* AlBAs2 (space group P-4m2): PET-OMAD-S (machine-learned potential) K0 91 GPa
* B2 ScAg (space group Pm-3m), +1% uniaxial strain along [001]: DFT-PBEsol ρ(300 K) 21.9 μΩ·cm
* Pt2Si (space group P-62m): CHGNet 0.3.0 (machine-learned potential) (remark: doubtful: it relaxed to a cell whose proportions differ from the given one's by over 8%) average volume per atom 15.1 Å^3/atom; vs observed: Pt2Si (I4/mmm): volume 15.49 Å³/atom (diffraction)
* fluorite calcium fluoride, +1.5% strain along the [001] axis, no transverse cell relaxation: HSE06@PBE computed minimum direct energy gap 9.657 eV; vs observed: unstrained CaF2 (fluorite, Fm-3m): smallest direct gap 11.7 eV (single crystal, Γ15-Γ1 interband transition, above exciton peak, reflection spectra)
* fcc calcium: DFT-PBEsol density 1.640 g/cm^3, mean distance to the closest neighbouring atom 3.857 Å, lattice parameter a 5.455 Å, mean Ca-site bond distance (CN = 12) 3.857 Å; vs observed: density 1550 kg/m³, or 1.55 g/cm³ (α fcc, 298 K), a = 5.582 Å (fcc)
* cadmium selenide (CdSe) (space group P6_3/mmc): DFT-PBEsol E_f -0.43 eV per atom; vs observed: CdSe (P63mc): formation enthalpy -136.4 kJ/mol
* zinc blende aluminum phosphide (space group F-43m): DFT-PBE G_VRH 47.22 GPa, Young's modulus (Voigt–Reuss–Hill average) 119.1 GPa, C11 125.9 GPa, C12 61.34 GPa, C44 60.93 GPa, frequency of the highest optical mode at Γ in the computed cell 426.3 1/cm
* CuAu-ordered In0.5Ga0.5P, (001) plane strained biaxially by +3%: DFT-PBEsol lattice parameter a 4.105 Å, length of lattice vector c 5.509 Å, density 4.409 g/cm^3, mean distance to the closest neighbouring atom 2.442 Å, shortest center-to-vertex distance in the Ga coordination polyhedron 2.409 Å, maximum first-shell Ga–neighbour separation r_max 2.409 Å
* B2AlN3 (space group I-4m2): DFT-r2SCAN (remark: doubtful) effective mass of electrons 0.42 m₀
* zinc germanium nitride (ZnGeN2) (space group R-3m), (0001) plane strained biaxially by -1.2%: RPBE effective mass of electrons 0.38 m₀
* omega-phase titanium, under biaxial strain of -1.5% in the (0001) plane, other dimensions fixed: PET-OMat-S (machine-learned potential) strain energy 6.978 meV atom⁻¹, average in-plane stress (σxx + σyy)/2 (tensile > 0) -4.523 GPa
* kotulskite (PdTe) (space group P63/mmc): PET-OMat-S (machine-learned potential) (remark: without LO-TO splitting) top zone-centre optical mode 168 1/cm
* In2GaN3 (space group I4/mmm): DFT-PBEsol min. optical phonon freq. at Γ (imag. as negative) -170.7 1/cm
* rhombohedral KNbO3 (space group R3m), -1.5% biaxial strain in the (0001) plane: GW (G₀W₀@PBE) computed band gap Eg 3.31 eV
* zinc blende indium phosphide (space group F-43m): PBEsol+D3(BJ) effective mass of electrons 0.06 m₀; vs observed: electron mass 0.079 m_e (band edge)
* tetragonal germania, P = 6 GPa: r2SCAN+D3(BJ) average volume per atom 9.1 Å^3/atom; vs observed: GeO2 (P42/mnm) at ambient pressure: volume 9.26 Å³/atom (diffraction)
* cubic antiperovskite Na3OI: MACE-MPA-0 (machine-learned potential) average volume per atom 21.5 Å^3/atom
* tantalum carbide (TaC) (space group P-62m): DFT (LDA) D(E) averaged from about 0.2 eV below to about 0.2 eV above EF 0.663 states/eV per atom
* TiAg3 (space group P4/mmm): DFT-PBEsol θD from elastic constants 255.4 K
* TiGe3 (space group I4/mmm): PET-OMat-S (machine-learned potential) min. optical phonon freq. at Γ (imag. as negative) 13.50 1/cm
* zinc blende ZnS (space group F-43m): DFT-PBEsol average volume per atom 19.2 Å^3/atom; vs observed: volume 19.09 Å³/atom (diffraction)
* FeAg3 (space group Pm-3m): AM05 (remark: not the ground state; doubtful: it includes the strain energy of another functional's geometry) mixing enthalpy (reference states: Ag and Fe, both in space group Fm-3m) 402.3 meV atom⁻¹
* MoAl5 (space group P6_322): PET-OMAD-S (machine-learned potential) average volume per atom 15.1 Å^3/atom; vs observed: volume 15.43 Å³/atom (diffraction)
* ZrW2 (space group Fd-3m), (110) plane strained biaxially by -1%: EAM (force field) average volume per atom 18.3 Å^3/atom; vs observed: unstrained ZrW2 (Fd-3m): volume 18.40 Å³/atom (diffraction)
* YScAlN3 (space group P3m1): PET-MAD-S 1.6 (machine-learned potential) K0 189 GPa
* Cs2PdC2 (space group P-3m1): DFT-PBEsol average volume per atom 28.4 Å^3/atom; vs observed: volume 29.02 Å³/atom (diffraction)
* rock salt hafnium carbide (space group Fm-3m), ε_[001] = +1.5%, uniaxial: PET-OMAD-S (machine-learned potential) strain energy 3.903 meV atom⁻¹, σ (uniaxial, tension positive) 6.694 GPa
* pyrite iron(II) disulfide: DFT-PBEsol (remark: without LO-TO splitting) top zone-centre optical mode 441 1/cm; vs observed: highest zone-centre phonon 430 cm⁻¹ (pyrite, cubic, single crystal, 300 K, micro-Raman)
* rutile tin dioxide (space group P4_2/mnm): PET-OMAD-S (machine-learned potential) average volume per atom 12.2 Å^3/atom; vs observed: volume 11.92 Å³/atom (diffraction)
* HgZnSTe (space group R3m): DFT-PBEsol G_VRH 20.45 GPa, Young's modulus (Voigt–Reuss–Hill average) 54.55 GPa, C11 86.96 GPa, C12 39.98 GPa, C13 35.50 GPa, C33 96.92 GPa
* L12 ScAl3 (space group Pm-3m): DFT-PBE D(E) averaged from about 0.2 eV below to about 0.2 eV above EF 0.340 states/eV per atom, average Fermi velocity 6.991 10⁵ m/s
* HfSnO4 (space group I4_1/amd): DFT-PBEsol average volume per atom 12.9 Å^3/atom